Q: What does B3LYP give for HfGeO4 (I41/a)?
A: The bulk modulus is 223 GPa.
As measured, it has a bulk modulus of 242 GPa (high-pressure angle-dispersive powder X-ray diffraction).

Q: What does HSEsol give for ZnSm₂BaO₅ (#62)?
A: The ε_inf is 4.12.

Q: What does PET-OMat (a learned potential that was trained on PBE), at its own relaxed structure and not DFT's give for GaHfNi₂ (#225)?
A: The atomic volume is 13.9 Å3/atom.
In the lab, GaHfNi2 (Fm-3m) shows a volume of 13.81 Å³/atom (diffraction).

Task: estimate the GGA-PBE result for VNaSi₂O₆ pyroxene.
Answer: polycrystalline shear modulus G 65.9 GPa, aggregate Young's modulus 165 GPa, isotropic Poisson ratio ν 0.253, elastic tensor component C11 204 GPa, elastic tensor component C12 84.9 GPa and elastic tensor component C13 49.8 GPa